According to SCAN+rVV10, CuNbF₆ [Fm-3m] has a volume of 16.4 A^3/atom.

According to MACE-MPA-0+D3(BJ) (machine-learned potential), Ba2Sr2Ti2Te7Se [P1] has a volume of 34.4 A^3/atom.

At the DFT (r2SCAN) level, Co8B3C [P422] (remark: doubtful) shows a volume of 8.5 A^3/atom.

At the PET-OMat-S (machine-learned potential) level, Zr₂N [R-3m] shows a volume of 16.4 A^3/atom.

At the DFT (LDA) level, SrCa₂LaRh [P4/mmm] shows a volume of 33.8 A^3/atom.

According to vdW-DF3-opt2, HfRe [Pm-3m] has a volume of 17.3 A^3/atom.

According to AM05, geikielite (MgTiO3) [R-3] has a volume of 10.3 A^3/atom. Experimentally, it has a volume of 10.25 Å³/atom (diffraction).

According to DFT (PBEsol), BePb₃Sn₂Te₆ [C2/m] has a volume of 30.2 A^3/atom.

At the DFT (r2SCAN) level, HfNiGe [Pnma] shows a volume of 15.1 A^3/atom.

At the DFT (PBEsol) level, Ti2Te [I4/mmm] shows a volume of 17.7 A^3/atom.

According to MACE-MPA-0 (machine-learned potential), iron platinum [Amm2] has a volume of 14.1 A^3/atom. In experiments on FePt (P4/mmm), the volume is 13.80 Å³/atom (diffraction).

At the DFT (r2SCAN) level, Pb2SnSe3 [Pmmn] shows a volume of 29.0 A^3/atom.

According to OFR2, Ti3VAl2N2 [P3m1] has a volume of 12.6 A^3/atom.

At the SevenNet-l3i5+D3(BJ) (machine-learned potential) level, ScBiO₂I₂ [P4mm] shows a volume of 22.9 A^3/atom.

According to hybrid DFT (HSE06), InVSe2 [P-6m2] has a volume of 21.1 A^3/atom.

According to DFT (PBEsol), magnesium aluminium oxide [Imma] has a volume of 9.3 A^3/atom. In experiments on MgAl2O4 (Fd-3m), the volume is 9.42 Å³/atom (diffraction).

At the r2SCAN+D3(BJ)-ATM level, AgAs3 [R-3m] shows a volume of 19.3 A^3/atom.

At the r2SCAN+D3(BJ)-ATM level, Li₂NbSbO₆ [R-3] shows a volume of 10.4 A^3/atom.

According to hybrid DFT (HSE06), Mg₂HgZn₂Se₅ [R3m] (+2% uniaxial strain along [11-20]) has a volume of 25.8 A^3/atom.

According to r2SCAN+D4, AlCu [P6/mmm] has a volume of 14.7 A^3/atom. As measured, AlCu (C2/m) has a volume of 14.03 Å³/atom (diffraction).

According to GFN1-xTB (tight binding), NiCu₈ [I4/mmm] has a volume of 13.7 A^3/atom.

According to hybrid DFT (HSE06), SrCaMgPAs [Cmc21] (at 1.5 GPa) has a volume of 25.2 A^3/atom.

According to hybrid DFT (HSE06), PtZn₃ [Pmm2] has a volume of 14.4 A^3/atom.

According to DFT (PBEsol), YBi₃O₄Se₂ [Amm2] (-1% biaxial strain in the (001) plane) has a volume of 17.7 A^3/atom.